Computed values

W₂MoReS₈ in Pmm2, -0.75% biaxial strain in the (010) plane; PBE+D3(BJ); lattice constant a: 3.123 Å; lattice constant b: 12.11 Å; lattice constant c: 5.415 Å; density: 7.353 g/cm³; mean distance to the nearest neighbour: 2.394 Å; shortest distance from S to its first shell of neighbours: 2.375 Å
GdGa₂AlO₆ in R3, -0.75% uniaxial strain along [0001]; GGA-PBEsol; lattice constant a: 5.150 Å; lattice constant c: 13.45 Å; density: 6.769 g/cm³; mean distance to the nearest neighbour: 1.945 Å; shortest distance from Gd to its first shell of neighbours: 2.199 Å; longest distance from Gd to its first shell of neighbours: 2.479 Å
ZnSnO₂ in Pm, at 8 GPa; r²SCAN; lattice constant a: 4.617 Å; lattice constant b: 3.209 Å; lattice constant c: 10.82 Å; density: 6.732 g/cm³; mean distance to the nearest neighbour: 2.041 Å; shortest distance from Sn to its first shell of neighbours: 2.062 Å
Tm5Mn2In4 in Pbam; GGA-PBE; lattice constant a: 8.032 Å; lattice constant b: 18.21 Å; lattice constant c: 3.556 Å
Bi₂Cr₂Al₂O₉ in Pbam; PBE+U; lattice constant a: 7.951 Å; lattice constant b: 8.380 Å; lattice constant c: 5.930 Å
LaBiAl₂O₆ in I4̄2m, +1.5% biaxial strain in the (001) plane; GGA-PBE; lattice constant a: 5.451 Å; lattice constant c: 7.588 Å; density: 7.332 g/cm³; mean distance to the nearest neighbour: 2.038 Å; shortest distance from Bi to its first shell of neighbours: 2.474 Å; longest distance from Bi to its first shell of neighbours: 2.949 Å
NiSc in Pm3̄m; r²SCAN; lattice constant a: 3.151 Å; density: 5.504 g/cm³; mean distance to the nearest neighbour: 2.728 Å; shortest distance from Sc to its first shell of neighbours: 2.728 Å; longest distance from Sc to its first shell of neighbours: 2.728 Å; vs experiment: a = 3.171 Å (CsCl type)
1T-HfS₂ in P3̄m1, +1% biaxial strain in the (0001) plane; PBE+D3(BJ); lattice constant a: 3.641 Å; lattice constant c: 5.723 Å; density: 6.131 g/cm³; mean distance to the nearest neighbour: 2.549 Å; shortest distance from Hf to its first shell of neighbours: 2.549 Å; longest distance from Hf to its first shell of neighbours: 2.549 Å; vs experiment: unstrained HfS2 (P-3m1): density = 6.03 g/cm³; unstrained HfS2 (octahedral coordination, P-3m1): a = 3.635, c = 5.837 Å
BaSrV₂O₆ in P6̄m2, spins alternating (0001) planes; GGA-PBEsol (remark: doubtful: the cell may not be fully relaxed); lattice constant a: 5.664 Å; lattice constant c: 4.624 Å; density: 5.466 g/cm³; mean distance to the nearest neighbour: 2.107 Å
MoTiSe₃Te in P2₁/m, +0.5% uniaxial strain along [100]; rev-vdW-DF2; lattice constant a: 6.241 Å; lattice constant b: 3.439 Å; lattice constant c: 12.46 Å; density: 6.311 g/cm³; mean distance to the nearest neighbour: 2.583 Å; shortest distance from Se to its first shell of neighbours: 2.516 Å
Ge2Bi2Te5 in Cm; GGA-PBE; lattice constant a: 13.83 Å; lattice constant b: 6.197 Å; lattice constant c: 9.761 Å; density: 6.608 g/cm³; mean distance to the nearest neighbour: 2.877 Å; β of the conventional cell: 133.8 °; vs experiment: Ge2Bi2Te5 (trigonal, P-3m1): density = 7.17 g/cm³ (293 K, from X-ray cell)
FePt₂Ni in P4/mmm; GGA-PBEsol; lattice constant a: 3.809 Å; lattice constant c: 3.632 Å; density: 15.90 g/cm³; mean distance to the nearest neighbour: 2.632 Å; shortest distance from Pt to its first shell of neighbours: 2.632 Å; longest distance from Pt to its first shell of neighbours: 2.694 Å; vs experiment: a = 3.871, c = 3.635 Å (ferronickelplatinum), density = 15.39 g/cm³ (ferronickelplatinum)
ordered Cd₀.₅Zn₀.₅O in P3m1, +1.5% biaxial strain in the (0001) plane; GGA-PBE; lattice constant a: 3.482 Å; lattice constant c: 5.597 Å; density: 5.929 g/cm³; mean distance to the nearest neighbour: 2.052 Å; shortest distance from Cd to its first shell of neighbours: 2.182 Å; longest distance from Cd to its first shell of neighbours: 2.232 Å
ScYLu2O6 in R32, at 3 GPa; GGA-PBEsol; lattice constant a: 5.660 Å; lattice constant c: 14.00 Å; density: 7.439 g/cm³; mean distance to the nearest neighbour: 2.069 Å; shortest distance from Lu to its first shell of neighbours: 2.131 Å; longest distance from Lu to its first shell of neighbours: 2.176 Å
ordered Ta₀.₅Nb₀.₅O₂ in Cmmm, at 6 GPa; GGA-PBEsol; lattice constant a: 6.924 Å; lattice constant b: 6.933 Å; lattice constant c: 2.855 Å; density: 8.185 g/cm³; mean distance to the nearest neighbour: 1.995 Å; shortest distance from O to its first shell of neighbours: 1.983 Å
BaSrTi₂O₆ in P4/mmm, -3% biaxial strain in the (110) plane; GGA-PBE; lattice constant a: 3.966 Å; lattice constant c: 7.733 Å; density: 5.695 g/cm³; mean distance to the nearest neighbour: 2.106 Å; shortest distance from O to its first shell of neighbours: 1.899 Å; longest distance from O to its first shell of neighbours: 1.983 Å
ZrTiCu2 in Amm2; GGA-PBEsol; lattice constant a: 4.035 Å; lattice constant b: 3.023 Å; lattice constant c: 10.21 Å; density: 7.101 g/cm³; mean distance to the nearest neighbour: 2.570 Å; shortest distance from Zr to its first shell of neighbours: 2.695 Å
B₂NP in Cm; GGA-PBE; lattice constant a: 5.812 Å; lattice constant b: 2.762 Å; lattice constant c: 4.982 Å; density: 2.824 g/cm³; mean distance to the nearest neighbour: 1.620 Å; β of the conventional cell: 101.6 °
Ba₂InNbO₆ in P4/mmm, at 6 GPa; GGA-PBE; lattice constant a: 4.129 Å; lattice constant c: 8.388 Å; density: 6.714 g/cm³; mean distance to the nearest neighbour: 2.179 Å
Ga₃PAsSb in Imm2; LDA; lattice constant a: 4.022 Å; lattice constant b: 4.023 Å; lattice constant c: 17.02 Å; density: 5.269 g/cm³; mean distance to the nearest neighbour: 2.433 Å
Fe₃Co₃Ni₄ in P4mm, +1% uniaxial strain along [001]; GGA-PBE; lattice constant a: 2.487 Å; lattice constant c: 18.07 Å; density: 8.604 g/cm³; mean distance to the nearest neighbour: 2.481 Å; shortest distance from Fe to its first shell of neighbours: 2.487 Å; longest distance from Fe to its first shell of neighbours: 2.554 Å
SnBiSbTe₄ in I4̄m2; r²SCAN; lattice constant a: 6.245 Å; lattice constant c: 12.50 Å; density: 6.538 g/cm³; mean distance to the nearest neighbour: 3.106 Å
Ti₂NbAlC₂ in P3m1; GGA-PBE; lattice constant a: 3.108 Å; lattice constant c: 18.71 Å; density: 5.086 g/cm³; mean distance to the nearest neighbour: 2.252 Å; shortest distance from Al to its first shell of neighbours: 2.876 Å; longest distance from Al to its first shell of neighbours: 3.108 Å
MoPtS₄ in P6̄m2; PBE+D3(BJ); lattice constant a: 3.247 Å; lattice constant c: 11.75 Å; density: 6.491 g/cm³; mean distance to the nearest neighbour: 2.421 Å; shortest distance from S to its first shell of neighbours: 2.419 Å; longest distance from S to its first shell of neighbours: 2.423 Å
RbLiGe₂Cl₆ in P4/mmm, at 3 GPa; GGA-PBE; lattice constant a: 5.071 Å; lattice constant c: 10.19 Å; density: 2.856 g/cm³; mean distance to the nearest neighbour: 2.733 Å; mean distance from the Ge site to its 6 nearest neighbours: 2.540 Å
In₂GaAlN₄ in Pm, +3% biaxial strain in the (010) plane; GGA-PBE; lattice constant a: 5.633 Å; lattice constant b: 3.290 Å; lattice constant c: 6.041 Å; density: 5.671 g/cm³; mean distance to the nearest neighbour: 2.019 Å; shortest distance from N to its first shell of neighbours: 1.937 Å
MnAs in Pnma; GGA-PBEsol; lattice constant a: 5.410 Å; lattice constant b: 3.374 Å; lattice constant c: 5.970 Å; density: 7.915 g/cm³; mean distance to the nearest neighbour: 2.335 Å; shortest distance from Mn to another atom: 2.335 Å; vs experiment: MnAs (P63/mmc): density = 6.18 g/cm³
Ba₂Ni₅Ga₄ in Cmce; GGA-PBE; lattice constant a: 9.993 Å; lattice constant b: 14.02 Å; lattice constant c: 5.775 Å
Eu₄Rh₃Ga₁₆ in P4/mmm; PBE+U; lattice constant a: 6.262 Å; lattice constant c: 11.49 Å
MnP-type NiGe, +0.8% uniaxial strain along [100]; GGA-PBEsol; lattice constant a: 5.356 Å; lattice constant b: 3.423 Å; lattice constant c: 5.725 Å; density: 8.311 g/cm³; mean distance to the nearest neighbour: 2.325 Å; shortest distance from Ni to its first shell of neighbours: 2.325 Å; vs experiment: NiGe (Pnma): a = 5.381, b = 3.428, c = 5.811 Å (diffraction, on the paper's own axes)
half-Heusler YNiBi in F4̄3m; GGA-PBEsol; lattice constant a: 6.390 Å; density: 9.076 g/cm³; mean distance to the nearest neighbour: 2.767 Å; vs experiment: a = 6.41 Å (half-Heusler (MgAgAs type), single crystal, X-ray diffraction)
Li8VO6 in R-3, +1% biaxial strain in the (0001) plane; GGA-PBE; lattice constant a: 5.421 Å; lattice constant c: 14.88 Å; density: 2.664 g/cm³; mean distance to the nearest neighbour: 1.939 Å; shortest distance from Li to its first shell of neighbours: 1.903 Å; longest distance from Li to its first shell of neighbours: 2.501 Å